Simulation summary

* Cd₃S₂Se₂Zn in #156: PBE calculated maximum bandgap in the neighbourhood of the Fermi energy 0.674 eV, calculated gap between the highest occupied and lowest unoccupied levels 0.674 eV
* Al₂AsP in #115, neutral Oᵢ, simulation box of 32 atoms: PBE+D3 calculated maximum bandgap in the neighbourhood of the Fermi energy 1.498 eV, calculated gap between the highest occupied and lowest unoccupied levels 1.498 eV
* AlGa₂InO₆ in #8: HSE06@PBE calculated maximum bandgap in the neighbourhood of the Fermi energy 3.524 eV, calculated gap between the highest occupied and lowest unoccupied levels 3.524 eV
* BrI₁₅Li₁₆ in #229: HSE06@PBE calculated maximum bandgap in the neighbourhood of the Fermi energy 5.157 eV, calculated gap between the highest occupied and lowest unoccupied levels 5.157 eV
* AsLiSe₂ in #12: r2SCAN+D3(BJ) calculated maximum bandgap in the neighbourhood of the Fermi energy 0.439 eV, calculated gap between the highest occupied and lowest unoccupied levels 0.439 eV [measured: AsLiSe2 (Cc): band gap 1.11 eV (powder)]
* AlGaIn₂O₆ in #187, neutral Ga_{In}, simulation box of 30 atoms: PBEsol calculated maximum bandgap in the neighbourhood of the Fermi energy 1.682 eV, calculated gap between the highest occupied and lowest unoccupied levels 1.682 eV
* AlCu₂InO₄ in #166, neutral V_{Cu}, simulation box of 32 atoms: PBEsol calculated maximum bandgap in the neighbourhood of the Fermi energy 1.086 eV, calculated gap between the highest occupied and lowest unoccupied levels 0.000 eV
* La₂O₇Ti₂ pyrochlore: HSE03 calculated maximum bandgap in the neighbourhood of the Fermi energy 4.187 eV, calculated gap between the highest occupied and lowest unoccupied levels 4.187 eV [measured: La2O7Ti2 (monoclinic perovskite, P21): band gap 3.8 eV]
* K3NaCr2O8 in P-3m1, Rb substituting for K (14-fold site), 1 in 6: PBE calculated maximum bandgap in the neighbourhood of the Fermi energy 2.898 eV, calculated gap between the highest occupied and lowest unoccupied levels 2.898 eV
* As₃Ga₃In₂P₂ in #8, neutral As_{Ga} (next to 2 As and 2 P), simulation box of 30 atoms: PBE calculated maximum bandgap in the neighbourhood of the Fermi energy 0.452 eV, calculated gap between the highest occupied and lowest unoccupied levels 0.452 eV
* O₄SiTi in #65: HSE06 calculated maximum bandgap in the neighbourhood of the Fermi energy 2.640 eV, calculated gap between the highest occupied and lowest unoccupied levels 2.640 eV
* CGe in #156, B_{C} (site 4 of 5), substitution level 1/20: r2SCAN+D3(BJ)-ATM calculated maximum bandgap in the neighbourhood of the Fermi energy 1.813 eV, calculated gap between the highest occupied and lowest unoccupied levels 0.000 eV